crystal & space group & functional & result & expt. \\
\hline
Ta2O5 & C2 & r²SCANh & electronic permittivity 5.12; lowest optical vibration at Γ -30 cm⁻¹; highest vibration at Γ, with the longitudinal shift 850 cm⁻¹ & Ta2O5 (phase not stated): electronic permittivity = 4.84 (refractive index squared) \\
beta-Mg2P2O7 & - & HSE06 & electronic permittivity 2.59; lowest optical vibration at Γ 75 cm⁻¹; highest vibration at Γ, with the longitudinal shift 1259 cm⁻¹ & - \\
cubic NbKO3 & - & B3LYP & electronic permittivity 5.30; lowest optical vibration at Γ -258 cm⁻¹; highest vibration at Γ, with the longitudinal shift 783 cm⁻¹ & electronic permittivity = 4.69 \\
CaWO4 & I41/a & r²SCANh & electronic permittivity 3.47; lowest optical vibration at Γ 86 cm⁻¹; highest vibration at Γ, with the longitudinal shift 943 cm⁻¹ & electronic permittivity = 3.4 (in the basal plane) \\
Ag2S3 & Fdd2 & HSEsol & electronic permittivity 5.74; lowest optical vibration at Γ 12 cm⁻¹; highest vibration at Γ, with the longitudinal shift 489 cm⁻¹ & - \\
HgCs2I4 & P2_1/m & r²SCAN & electronic permittivity 3.58 & - \\
ordered inverse spinel TiMg2O4 & - & r²SCANh & electronic permittivity 3.63; lowest optical vibration at Γ 129 cm⁻¹; highest vibration at Γ, with the longitudinal shift 797 cm⁻¹ & - \\
wurtzite ZnO & P63mc & HSEsol & electronic permittivity 3.78; lowest optical vibration at Γ 98 cm⁻¹; highest vibration at Γ, with the longitudinal shift 599 cm⁻¹ & electronic permittivity = 3.7 \\
BeLuRbF6 & P2_1/m & HSE06 & electronic permittivity 2.10; lowest optical vibration at Γ 69 cm⁻¹; highest vibration at Γ, with the longitudinal shift 919 cm⁻¹ & - \\
PtCu2Y2Sr2BaO10 & Cm & HSE06, on the structure from r²SCAN+U & electronic permittivity 4.19 & - \\
δ-SrSiO3 & - & r²SCAN & electronic permittivity 2.73; lowest optical vibration 56 cm⁻¹; highest vibration at Γ, with the longitudinal shift 1085 cm⁻¹; polar coupling factor 1/ε∞ − 1/ε0 0.241 & - \\
TiNaKO3 & C2/c & HSE06 & electronic permittivity 2.95; lowest optical vibration at Γ 70 cm⁻¹; highest vibration at Γ, with the longitudinal shift 882 cm⁻¹ & - \\